{"formula": "(001)-oriented B1 VC surface", "case": "16.6 Å film", "xc": "DFT-PBEsol", "computed band gap [eV]": 0.00, "measured": "bulk VC (NaCl type, Fm-3m): band gap 0 eV (a metal, no gap)"}
{"formula": "(110)-oriented cristobalite-like GeSe₂ surface", "sg": "I4̄2d", "case": "14.3 Å film", "xc": "HSE06@PBE", "computed band gap [eV]": 2.28, "measured": "bulk GeSe2 (P21/c): band gap 2.74 eV (at an unstated temperature)"}
{"formula": "(110)-oriented B19 MgCd surface", "case": "4.1 Å film", "xc": "DFT (LDA)", "computed band gap [eV]": 0.00}
{"formula": "(101̄0)-oriented NiCuSb₂ surface", "sg": "P3̄m1", "case": "3.5 Å film", "xc": "DFT-PBEsol", "computed band gap [eV]": 0.00}